{"compound": "Al5P4Sb", "space_group": "R3m", "method": "GGA-PBEsol", "elastic constant C33 [GPa]": 151.6, "elastic constant C44 [GPa]": 34.28, "Poisson's ratio (Hill)": 0.288, "Vickers hardness predicted by an empirical model [GPa]": 5.699, "polycrystalline longitudinal sound velocity [km/s]": 6.641, "shear sound speed (polycrystalline) [km/s]": 3.623}
{"compound": "Zn₂CdHgS₃Se", "space_group": "Amm2", "system": "+1.5% biaxial strain in the (100) plane", "method": "r²SCAN", "mean atomic volume [Å3/atom]": 23.6}
{"compound": "Mg5SSe4", "space_group": "I4/mmm", "system": "+1.5% biaxial strain in the (001) plane", "method": "GGA-PBEsol", "remark": "without LO-TO splitting", "maximum zone-center phonon frequency (no LO-TO splitting) [cm⁻¹]": 327}
{"compound": "ilmenite-type NaNbO₃", "space_group": "R3̄", "measured": "volume 12.83 Å³/atom (diffraction)", "method": "vdW-DF-cx", "mean atomic volume [Å3/atom]": 13.0}